{"compound": "potassium actinium bismuth sulfide (K2AcBiS4)", "space_group": "P2/m, no. 10", "method": "r2SCAN", "remark": "doubtful", "direction-averaged hole mass m_h (harmonic mean) [m_e]": 1.217}
{"compound": "BaSrBi4O8", "space_group": "Cm", "method": "r2SCAN+D3(BJ)", "E_form [eV/atom]": -1.90}
{"compound": "Ag2ZnSiS4", "space_group": "Pc, no. 7", "system": "+3% strain applied along the [010] axis", "method": "GLLB-SC", "calculated lowest direct band-gap energy E_dir [eV]": 3.315, "observed": "unstrained Ag2ZnSiS4 (Pc): optical gap = 3.28 eV (at an unstated temperature, by diffuse reflectance spectroscopy)"}
{"compound": "BaRu2AsP", "space_group": "I4mm, no. 107", "method": "r2SCAN-L", "E_form [eV/atom]": -0.88}
{"compound": "Na2Au2SeS5", "space_group": "C2, no. 5", "method": "OFR2", "electron effective mass m* [m_e]": 0.51}
{"compound": "CdZn4SSe4", "space_group": "I-4m2, no. 119", "method": "PBEsol", "remark": "without LO-TO splitting", "highest-frequency Γ mode without LO–TO splitting [1/cm]": 292}
{"compound": "sodium lithium actinium phosphide (NaLi2AcP2)", "space_group": "P-3m1, no. 164", "method": "r2SCAN", "electron effective mass m* [m_e]": 0.48}
{"compound": "TiNi5 intermetallic", "space_group": "Cmmm, no. 65", "system": "+1.5% biaxial strain in (001), no Poisson relaxation", "method": "MEAM (force field)", "strain energy per atom [meV per atom]": 6.024, "mean in-plane normal stress in the tension-positive convention [GPa]": 5.330}
{"compound": "LiHg2TlO4", "space_group": "I-42m", "method": "SevenNet-0+D3(BJ) (machine-learned potential)", "remark": "without LO-TO splitting", "highest-frequency Γ mode without LO–TO splitting [1/cm]": 450}
{"compound": "Ti2WAl", "space_group": "P4/mmm", "method": "LDA", "remark": "without LO-TO splitting", "highest-frequency Γ mode without LO–TO splitting [1/cm]": 324}
{"compound": "YScZn6 intermetallic", "space_group": "P4/mmm, no. 123", "method": "PET-MAD-S 1.6 (machine-learned potential)", "E_form [eV/atom]": -0.25}
{"compound": "LaPdIn intermetallic", "space_group": "P-6m2, no. 187", "method": "SCAN+rVV10", "N(E) within ~0.2 eV of E_F [states/eV per atom]": 0.777, "average electron speed at the Fermi level [10⁵ m/s]": 4.470}
{"compound": "lanthanum manganese cobalt phosphide (La2MnCo3P4)", "space_group": "P-4m2, no. 115", "method": "LDA", "N(E) within ~0.2 eV of E_F [states/eV per atom]": 0.552}
{"compound": "Ti4NbW3Cu4 intermetallic", "space_group": "Fmm2, no. 42", "method": "HSE12s", "N(E) within ~0.4 eV of E_F [states/eV per atom]": 0.535}
{"compound": "2H-LiTaS2", "space_group": "P6_3/mmc, no. 194", "system": "-1.5% strain applied along the [1-100] axis", "method": "PET-OMAD-S (machine-learned potential)", "strain energy per atom [meV per atom]": 1.855, "σ (uniaxial, tension positive) [GPa]": -2.547}
{"compound": "LiRhNiGa", "space_group": "F-43m", "method": "PET-OMat-S (machine-learned potential)", "speed of sound (longitudinal, polycrystalline) [km/s]": 5.318, "transverse wave speed c_T in a polycrystalline solid [km/s]": 2.871, "Debye temperature from elastic wave velocities [K]": 412.8}
{"compound": "strontium calcium cadmium oxide (SrCaCd2O4)", "space_group": "I4/mmm, no. 139", "method": "r2SCAN", "atomic volume [Å³ per atom]": 15.2}
{"compound": "Ba2Sb2O7", "space_group": "C2/m, no. 12", "method": "PBEsol", "remark": "doubtful", "direction-averaged hole mass m_h (harmonic mean) [m_e]": 1.780}
{"compound": "Ba2SnAsBi", "space_group": "Cmc2_1, no. 36", "method": "PBEsol", "atomic volume [Å³ per atom]": 36.3}
{"compound": "cesium rubidium manganese oxide (Cs2RbMnO4)", "space_group": "Imm2, no. 44", "system": "↑↑↓ spin order", "method": "LDA+U", "magnetization M [μB/atom]": 0.08}
{"compound": "Pt2CuZn intermetallic", "space_group": "Pmmm, no. 47", "method": "PBEsol", "D_calc [g cm⁻³]": 15.83, "average nearest-neighbor distance [Å]": 2.631, "a [Å]": 2.798, "b lattice parameter [Å]": 3.483, "c-axis lattice parameter [Å]": 5.586, "smallest separation between any platinum atom and another atom [Å]": 2.627}
{"compound": "vanadium palladium gold sulfide (V2PdAuS4)", "space_group": "P-3m1, no. 164", "method": "r2SCAN", "a [Å]": 3.176, "c-axis lattice parameter [Å]": 15.01, "D_calc [g cm⁻³]": 6.756, "average nearest-neighbor distance [Å]": 2.314}
{"compound": "Ni5Ge", "space_group": "C2/m", "system": "+1% biaxial strain in the (100) plane", "method": "r2SCAN", "magnetization M [μB/atom]": 0.29}
{"compound": "yttrium cobalt nickel silicide (Y2Co3NiSi4)", "space_group": "C222, no. 21", "method": "r2SCAN", "N(E) within ~0.2 eV of E_F [states/eV per atom]": 0.610}
{"compound": "Hf3ZrS8", "space_group": "R-3m", "system": "+3.6% uniaxial strain along [1-100], other dimensions held", "method": "HSE06+D3", "calculated lowest direct band-gap energy E_dir [eV]": 1.920, "direction-averaged hole mass m_h (harmonic mean) [m_e]": 0.845, "σ (uniaxial, tension positive) [GPa]": 4.690}
{"compound": "LuCoAl4 intermetallic", "space_group": "Cmcm, no. 63", "method": "PBEsol+SOC", "N(E) within ~0.4 eV of E_F [states/eV per atom]": 0.382}
{"compound": "SrMg5P4", "space_group": "P-3m1", "system": "+2.25% shear strain between [11-20] and [0001]", "method": "HSE06", "average nearest-neighbor distance [Å]": 2.629, "minimum distance from P to its nearest neighbors [Å]": 2.547, "maximum distance from P to its first-shell neighbors [Å]": 2.918}
{"compound": "orthorhombic CsPbBr3", "space_group": "Pnma", "method": "r2SCAN", "electron effective mass m* [m_e]": 0.71}
{"compound": "MoPd7 intermetallic", "space_group": "I4/mmm, no. 139", "method": "r2SCAN", "calculated E_gap [eV]": 0.00}
{"compound": "Ti5Sn3 intermetallic", "space_group": "P6_3/mcm, no. 193", "method": "HSE06", "N(E) within ~0.4 eV of E_F [states/eV per atom]": 0.466}
{"compound": "Co2Cu2NiAl5 intermetallic", "space_group": "P-1, no. 2", "method": "r2SCAN", "atomic volume [Å³ per atom]": 12.0}
{"compound": "copper tungsten sulfide (CuWS4)", "space_group": "P2/c, no. 13", "system": "at 6 GPa", "method": "WC", "atomic volume [Å³ per atom]": 15.8}